DFT results

Formula & Symmetry & System & Method & Remark & Result & experiment \\
\hline
Sn7S5SeTe & R3m, #160 & with the lattice vectors of Pb7S5SeTe & r²SCAN & without LO-TO splitting & highest phonon wavenumber at q = 0 (without LO–TO splitting) 214 1/cm & - \\
gold indium antimonide AuInSb & P3m1, #156 & - & GGA-PBEsol & - & basal-plane ρλ 8.660 10⁻¹⁶ Ω m²; out-of-plane (c-axis) ρλ product 8.596 10⁻¹⁶ Ω m² & - \\
barium aluminum gallium silicide BaAlGa2Si & I4mm, #107 & - & PET-MAD-S 1.6 (machine-learned potential) & - & formation energy -0.4 eV atom⁻¹ & - \\
strontium magnesium germanide SrMgGe & Pnma, #62 & - & PET-OMAD-S (machine-learned potential) & - & mean atomic volume 25 Å^3/atom & - \\
cobalt iodide CoI3 & R-3, #148 & at 6 GPa & r2SCAN+rVV10 & - & mean atomic volume 26 Å^3/atom & - \\
inverse Heusler GaCoFe2 & - & - & PET-OMat-S (machine-learned potential) & without LO-TO splitting & highest phonon wavenumber at q = 0 (without LO–TO splitting) 263 1/cm & - \\
FeAl & Pm-3m & - & AM05 & - & mean atomic volume 12 Å^3/atom & volume = 12.32 Å³/atom (diffraction) \\
scandium cobalt iridium boride ScCoIr2B2 & Cccm, #66 & (010) biaxial strain, ε = -2% & HSE03 & - & mean atomic volume 12 Å^3/atom & - \\
Ir-Li compound Ir3Li & P4/mmm, #123 & - & GGA-PBEsol & doubtful & density of electronic states g(E) within roughly 0.2 eV on either side of the Fermi level 0.644 states/eV per atom & - \\
Pd-Au-In compound PdAuIn2 & P4/mmm, #123 & - & vdW-DF-cx & - & mean atomic volume 19 Å^3/atom & - \\
TiAuIn2 & P4/mmm & -2.4% uniaxial strain along [001] & PET-OMat-S (machine-learned potential) & - & lowest zone-centre optic mode frequency (negative when imaginary) 51.51 1/cm & - \\
Ga3N2Sb & Cm & - & r²SCAN & - & formation energy -0.2 eV atom⁻¹ & - \\
HfVSe2Te2 & P2/m & - & rVV10 & - & lowest zone-centre optic mode frequency (negative when imaginary) 66.77 1/cm & - \\
hcp Ir & P6_3/mmc, #194 & - & GGA-PBEsol & - & density of electronic states g(E) within roughly 0.2 eV on either side of the Fermi level 1.156 states/eV per atom; avg. Fermi velocity vF 5.362 10⁵ m/s & - \\
VAlGaInAs4 & Pm, #6 & uniaxially strained by +2.4% along [100], zero transverse strain & GGA-PBEsol & - & maximum local spin moment 1.793 μ_B; ΔE vs. the undeformed cell 4.085 meV/atom; uniaxial stress (tension positive) 2.284 GPa & - \\
Z-phase TaCrN & P4/nmm & - & SCAN & - & mean atomic volume 11 Å^3/atom & - \\
wurtzite InN & P63mc & +3% shear strain between [1-100] and [0001] & r2SCAN+D3(BJ) & - & ΔE vs. the undeformed cell 2.205 meV/atom; shear component of the stress tensor 1.516 GPa & - \\
MnPt3Ga2 & P-3m1 & - & LDA & not the ground state & density of electronic states g(E) within roughly 0.2 eV on either side of the Fermi level 0.453 states/eV per atom; spin polarisation of the electronic states near the Fermi level -31.16 %; maximum local spin moment 3.368 μ_B & - \\
Ta-Al-Ag compound TaAlAg4 & F-43m, #216 & - & GGA-PBEsol & - & formation energy 0.5 eV atom⁻¹ & - \\
lithium magnesium hydride Li2MgH4 & I4/mmm, #139 & - & GGA-PBEsol & - & formation energy -0.2 eV atom⁻¹ & - \\
indium gallium aluminum arsenide In3Ga2AlAs6 & Pmm2, #25 & - & r²SCAN & - & reciprocal of the direction-averaged inverse hole effective mass 0.109 m₀ & - \\
Ti-Nb-Zn compound Ti3NbZn2 & P4/mmm, #123 & - & BEEF-vdW & - & formation energy -0.1 eV atom⁻¹ & - \\
Zr-Ru-Pt-Zn compound ZrRuPtZn & Pmmm, #47 & - & HSE & - & density of electronic states g(E) within roughly 0.2 eV on either side of the Fermi level 0.138 states/eV per atom & - \\
PbSi2Ge2 & Cm, #8 & - & PET-MAD-S 1.6 (machine-learned potential) & - & G_VRH 35.16 GPa; VRH Young's modulus 88.97 GPa; Voigt-Reuss-Hill Poisson ratio ν_VRH 0.265; longitudinal wave velocity of the polycrystalline aggregate 4.492 km s⁻¹; vt (polycrystal) 2.538 km s⁻¹; Debye temperature derived from elastic moduli 287.9 K & - \\